DFT results

Compound, Space group, experiment, Functional, Average volume per atom [A^3/atom]
orthorhombic Nb2P3Ta, Fdd2, -, PBEsol, 15.5
Gd3TaO7, C2221, -, PBE+U, 14.2
GeTe, P63/mmc, GeTe (Fm-3m): volume = 27.16 Å³/atom (diffraction), LDA, 26.0
triclinic C2NbTa, P-1, -, PET-OMAD-S (machine-learned potential), 11.0